Simulation summary

The (110) surface plane of zinc-blende CdSe (No. 216) (12.9 Å film) was studied in RPBE (remark: doubtful: it includes the strain energy of another functional's geometry), where its γ$_{surf}$ equals 0.17 J m-2. The (001) surface plane of TiAl$_2$ (No. 141) (17.9 Å film) was studied in revPBE (remark: doubtful: it includes the strain energy of another functional's geometry), where its γ$_{surf}$ equals 1.45 J m-2. A sheet of Pt2Se3Te (P3m1) (2 layers) was studied in PBE+D3(BJ), where its density of states N(E) averaged over approximately E$_F$ ± 0.2 eV equals 0.270 states/eV per atom. Within PBEsol, Ga$_2$AsN (No. 8) is found to have a formation energy per atom of -0.29 eV per atom. A neutral hydrogen interstitial defect in Ge$_9$Si (No. 8) (30-atom cell) was studied in PBEsol, where its maximum host-atom displacement equals 0.505 Å. Within PBEsol, a titanium dopant on a niobium site in Li$_2$TaNbO$_6$ (No. 146) (1 in 4) is found to have a net μ$_{spin}$ per cell of 1 μB and a largest local spin magnetic moment μ$_{spin}$ of 0.100 μB. As measured, Al0.5Ga1.5O3 (alloy, monoclinic beta, C2/m) has a band gap of 5.15 eV (film, XPS energy loss onset). A germanium dopant on a gallium site (site 2 of 3) in Ga$_3$AlO$_6$ (No. 146) (16.7% Ge) was studied in PBEsol, where its calculated maximum bandgap in the neighbourhood of the Fermi energy equals 2.394 eV and its calculated ε(lowest unoccupied) − ε(highest occupied) equals 0.000 eV. The (111) surface plane of Cu3Au-type Ni$_3$In (4.3 Å film) was studied in RPBE, where its net spin moment equals 0.32 Bohr magnetons per atom. An ultrathin sheet of TiSn$_2$S$_6$ (No. 12) (1 layer) was studied in r²SCAN+D3(BJ), where its electron effective mass equals 0.87 m_0. Within PET-OMat-S (machine-learned potential), ZrSi$_7$C$_8$ (No. 156) (remark: doubtful: the cell and its end members may not have kept one structure) is found to have a mixing enthalpy with respect to P63mc SiC and P63mc ZrC of 164.4 meV per atom. SnSi2Ge3 (Cmc21) was studied in PBE, where its arithmetic mean of the Voigt and Reuss shear moduli equals 45.26 GPa, its VRH Young's modulus equals 109.7 GPa, its highest phonon frequency at q = 0 for the cell used in the calculation equals 388.5 1/cm, its mixing enthalpy with respect to P63mc SiGe and P63mc SnGe equals 11.07 meV per atom, its ν$_{VRH}$ equals 0.212 and its empirical Vickers hardness estimate equals 6.834 GPa. A chlorine dopant on a sulfur site (site 2 of 5) in a sheet of Hf$_2$Zr$_3$S$_{10}$ (1 in 20) was studied in PBE (remark: doubtful), where its net μ$_{spin}$ per cell equals 0.332 μB and its largest local spin magnetic moment μ$_{spin}$ equals 0.034 μB. Within PET-OMAD-S (machine-learned potential), the (11$\bar{2}$0) surface plane of Cd$_5$STe$_4$ (No. 160) (8.9 Å film) is found to have a γ$_{surf}$ of 0.23 J m-2. Within PBEsol, TiNbRu$_2$ (No. 123) is found to have a lattice parameter a of 4.373 Å and a c-axis lattice parameter of 3.097 Å. In experiments on CdS (P63mc), the ionisation energy is 7.26 eV (photoemission). Within HSEsol, the (11$\bar{2}$0) surface plane of CdS (No. 194) (11.5 Å film) is found to have an IP of 6.83 eV. YThP$_4$ (No. 31) was studied in PET-OMat-S (machine-learned potential), where its formation energy per atom equals -1.01 eV per atom. In experiments on Au (Fm-3m), the work function is 5.31 eV ((111) face). Within PBE+D3, the (111) surface of Au (Im-3m) (17.8 Å film) is found to have a vacuum work function of 4.93 eV. Experiment gives Ag (fcc, Fm-3m) a work function of 4.3 eV. The (0001) surface of hcp Ag (P63/mmc) (4.8 Å film) was studied in PBE, where its vacuum work function equals 4.41 eV. Within PBE, the (11$\bar{2}$0) surface plane of Cs$_2$AgGaCl$_6$ (No. 164) (7.4 Å film) is found to have an IP of 5.61 eV. Within PBEsol, Cd$_2$HgS$_3$ (No. 156) is found to have a lattice parameter a of 4.142 Å and a c-axis lattice parameter of 20.22 Å. Within r²SCAN+D3(BJ), the (11$\bar{2}$0) surface plane of In$_2$Ga$_3$As$_5$ (No. 160) (8.2 Å film) (remark: doubtful: it includes the strain energy of another functional's geometry) is found to have a γ$_{surf}$ of 0.72 J m-2. Within PBE, Al$_3$NPAs (No. 156) is found to have a lattice parameter a of 3.725 Å and a c-axis lattice parameter of 17.93 Å. Within rev-vdW-DF2, a neutral Mo-on-W antisite in WMoSe4 (Pmmn) (24-atom cell, from the pure elements) is found to have a defect formation enthalpy ΔH$_f$ of -0.39 eV. Within PBEsol, Pt$_3$Hg (No. 221) is found to have a density of states N(E) averaged over approximately E$_F$ ± 0.2 eV of 0.991 states/eV per atom and an average v$_F$ of 3.857 10⁵ m/s. Within PBEsol, the (100) surface plane of TiVSi$_2$ (No. 71) (3.4 Å film) is found to have an average nearest-neighbor distance of 2.501 Å, a film thickness measured between the outermost atomic centers of 1.998 Å and a minimum nearest-neighbour distance of 2.488 Å. The (100) surface plane of SrCu$_2$Sb$_2$ (No. 129) (4.5 Å film) was studied in PBEsol, where its density of states N(E) averaged over approximately E$_F$ ± 0.2 eV equals 0.407 states/eV per atom. Within PBE, the (010) surface plane of TiIrO$_4$ (No. 65) (13.0 Å film) is found to have a γ$_{surf}$ of 0.79 J m-2. Within PBE, Ga5As3Sb2 (R3m) is found to have a formation energy per atom of -0.24 eV per atom. The (11-20) surface of Cd3Hg2S3Se2 (R3m) (4.3 Å film) was studied in PBE+D3(BJ) (remark: doubtful: it includes the strain energy of another functional's geometry), where its γ$_{surf}$ equals 0.38 J m-2. A platinum dopant on a rhodium site in B2 AlRh (No. 221) (6.25% Pt) was studied in PBEsol (remark: doubtful), where its density of states N(E) averaged over approximately E$_F$ ± 0.4 eV equals 0.342 states/eV per atom. Within PBE+D3(BJ), GaAlNP (No. 160) is found to have a density of states N(E) averaged over approximately E$_F$ ± 0.2 eV of 0.156 states/eV per atom and an average v$_F$ of 4.746 10⁵ m/s. Within r2SCAN, the (100) surface plane of TaAsP (No. 12) (11.9 Å film) (remark: doubtful: it includes the strain energy of another functional's geometry) is found to have a γ$_{surf}$ of 1.69 J m-2.